Calculations on B-O5Ta2 in C2/c (strained +6.75% in shear between [001] and [010]) with r²SCAN yield a calculated direct band gap of 3.782 eV. Experiment gives unstrained O5Ta2 (Amm2) a band gap of 4.0 eV (powder, diffuse reflectance).
Calculations on Ge2NbO8Sc in I-4 with HSE03 yield a calculated direct band gap of 4.219 eV.
With PBE0, we obtain for Ga6P2AsSb3 in Pmm2 a calculated direct band gap of 1.586 eV.
Calculations on SnGe2O6 in C222 with HSE06@PBE yield a calculated direct band gap of 4.136 eV.
Calculations on B1 MgO ((111) biaxial strain, ε_∥ = +1.6%, ε_⊥ = 0) with GGA-PBEsol yield a calculated direct band gap of 4.234 eV. As measured, unstrained MgO (Fm-3m) has a band gap of 7.8 eV (direct).
Calculations on HfSi2N4 in Cc with PBE0@PBE yield a calculated direct band gap of 4.030 eV.
With HSE06@PBE, we obtain for tetragonal BH4Na in P42/nmc (P42/nmc symmetry prior to optimization) a calculated direct band gap of 7.469 eV.
Calculations on GaIn2N3 in P3m1 with r²SCAN yield a calculated direct band gap of 0.371 eV.
With GW (G0W0@PBE), we obtain for AsS3Tl3 in R3m (strained +2.25% in shear between [0001] and [11-20]) a calculated direct band gap of 1.284 eV.
With PBE0@PBE, we obtain for LaBiAl2O6 in R32 a calculated direct band gap of 4.614 eV.
With LDA (VWN), we obtain for ordered Sc0.5Al0.5N in R-3m a calculated direct band gap of 2.459 eV.
With rSCAN, we obtain for In2N3Y in Immm (+0.8% isotropic strain within the (001) plane) a calculated direct band gap of 0.884 eV.
Calculations on CaZnO2 in P3m1 with PBE0@PBE yield a calculated direct band gap of 4.795 eV.
With HSE, we obtain for CaSc2Si2 in P4mm a calculated direct band gap of 0.993 eV.
With PBE+D3, we obtain for AlGa2InO6 in R3 a calculated direct band gap of 2.465 eV.
Calculations on ordered Ga0.5Sc0.5N in P3m1 with HSE yield a calculated direct band gap of 3.296 eV.
With rev-vdW-DF2, we obtain for a nanosheet of BiPSe2Te a calculated direct band gap of 0.493 eV.
With HSE06@PBE, we obtain for ordered Mg0.5Zn0.5Se in Cm a calculated direct band gap of 2.940 eV.
Calculations on CdSb-type AsZn (under uniaxial strain of -1.2% in the [010] direction) with PBE+D3(BJ) (remark: doubtful: the k-points may have missed a band edge, or a crossing of bands) yield a calculated direct band gap of 0.643 eV.
Calculations on ScYGa2N4 in R3m (on the lattice of ScInGa2N4) with optB88-vdW yield a calculated direct band gap of 1.028 eV.
Calculations on GeLi4OS3 in Cmc21 with HSE06@PBE yield a calculated direct band gap of 3.190 eV.
Calculations on double perovskite Ba2MgWO6 in Fm-3m with GGA-PBEsol yield a calculated direct band gap of 2.923 eV.
With HSE06@PBE, we obtain for a sheet of MoO2Br2 (+1% biaxial strain in its plane) a calculated direct band gap of 2.891 eV.
With HSE, we obtain for cubic CsF3Pb in Pm-3m a calculated direct band gap of 3.705 eV.
With HSE06@PBE, we obtain for Ge3Hf3N8 in P-6 a calculated direct band gap of 2.904 eV.
With GW (G0W0@PBE), we obtain for LiNaS in P63/mmc a calculated direct band gap of 4.771 eV.
With PBE0, we obtain for AlCuSb4Te8 in C2/m (under uniaxial strain of +1% in the [010] direction) a calculated direct band gap of 0.187 eV.
Calculations on a nanosheet of Cl3Y with GGA-PBEsol yield a calculated direct band gap of 5.063 eV.
With SCAN, we obtain for AlAsInSb in Pmm2 a calculated direct band gap of 0.196 eV.
With HSE06@PBE, we obtain for zhangpeishanite (BaClF) (under uniaxial strain of -0.5% in the [110] direction) a calculated direct band gap of 6.859 eV.
Calculations on a sheet of Ge2SSe (+1.2% biaxial strain in its plane) with WC yield a calculated direct band gap of 1.415 eV.
With rev-vdW-DF2, we obtain for Cl6Cs2CuY in Fm-3m a calculated direct band gap of 2.527 eV.